Calculated properties

Co₃Pt₂Pd₃ (P4mm) by rSCAN → theoretical band-gap energy 0.00 eV
CuGaPCl (I212121), -1.5% biaxial strain in the (001) plane, other dimensions held by GLLB-SC → theoretical band-gap energy 1.90 eV
MgCd₂ZnS₄ (Pm) by HSE06@PBE → theoretical band-gap energy 2.75 eV
HfPt₂S₆ (C2/m) by HSE06@PBE → theoretical band-gap energy 1.50 eV
ZnGaAlSe4 (I-4) by HSE06@PBE → theoretical band-gap energy 2.88 eV
Ti₃Co₅ (Im-3m) by r2SCAN → theoretical band-gap energy 0.00 eV
Ba2SnTiO6 (P4/mmm), +3% uniaxial strain along [100] by HSE06 → theoretical band-gap energy 2.95 eV
LaVN₂Br₂ (Pmm2), lattice parameters set to LaNbN₂Br₂ values by PBE+D3(BJ) → theoretical band-gap energy 0.00 eV
SnSi₇ (P-4m2) by GW (G0W0@PBE) → theoretical band-gap energy 0.75 eV
WSSe (R3m), at 3 GPa by HSE06@PBE → theoretical band-gap energy 1.06 eV [experimental value: WSSe (R3m): optical gap 1.77 eV (film, 1 layer, 295 K, micro-photoluminescence peak)]
Sr₂CaTi₂O₇ (I4mm), +2.25% shear, axes [001] and [110] by PBE (remark: doubtful: the cells may differ in a second way, such as a distortion that only some of them made, so their differences needn't come from the stated change) → theoretical band-gap energy 1.88 eV
Hf₄InAlC₂ (P-6m2) by r2SCAN → theoretical band-gap energy 0.00 eV
InScO3 (R32) by HSEsol → theoretical band-gap energy 4.18 eV
Mg₂SnGeO₆ (R3), -1% equibiaxial strain in (11-20) by HSE06@PBE → theoretical band-gap energy 3.94 eV
ZrHfO₄ (P-4m2) by GW (G0W0@PBE) → theoretical band-gap energy 5.86 eV
Sn₇Si (Cm) by r²SCAN+D3(BJ) → theoretical band-gap energy 0.00 eV
6H-SiC (P63mc), started as P63mc by vdW-DF-C09 → theoretical band-gap energy 1.97 eV [experimental value: band gap 3.03 eV (6H)]
4H-zinc(II) sulfide, initially P63mc, polymorph 1 by PBE0 → theoretical band-gap energy 4.21 eV [experimental value: band gap 3.85 eV (4H)]
Li₂PdSb (F-43m) by LDA → theoretical band-gap energy 0.00 eV
RhCo (R-3m), P = 4 GPa by r2SCAN → theoretical band-gap energy 0.00 eV
MnFePtNi₅ (Pmmm) by PBE → theoretical band-gap energy 0.00 eV
trititanium pentaoxide (Ti₃O₅) (C2/m), -1% equibiaxial strain in (100) by PBEsol → theoretical band-gap energy 0.00 eV [experimental value: unstrained Ti3O5 (C2/m): band gap 0.3 eV (single crystal, 295 K, onset of optical conductivity from polarized reflectivity)]
MgCdS2 (R-3m), -0.75% biaxial strain in the (0001) plane by PBE0@PBE → theoretical band-gap energy 3.00 eV
Pt₃NiSi₈ (Cmmm), P = 5 GPa by optB88-vdW → theoretical band-gap energy 0.00 eV
PtCoPd6 (R-3m) by PBE → theoretical band-gap energy 0.00 eV
SrZn₂As₂ (P-3m1), lattice parameters set to SrZn₂P₂ values by PBE+D3(BJ) → theoretical band-gap energy 0.60 eV
InAl3PAs3 (R3m) by optB88-vdW → theoretical band-gap energy 0.90 eV
LuAuSn (P6₃mc), P = 3 GPa by TPSS → theoretical band-gap energy 0.00 eV
LiSr2LaTi4O12 (I4/mmm) by r²SCAN0 → theoretical band-gap energy 4.55 eV
Hf3SnO8 (Amm2) by PBEsol → theoretical band-gap energy 2.97 eV
titanium orthosilicate (TiSiO₄) (Cmmm) by HSE06 → theoretical band-gap energy 2.68 eV
CsRbClI (P4mm), -3.6% biaxial (001) strain at constant perpendicular cell length by PBE0@PBE → theoretical band-gap energy 6.02 eV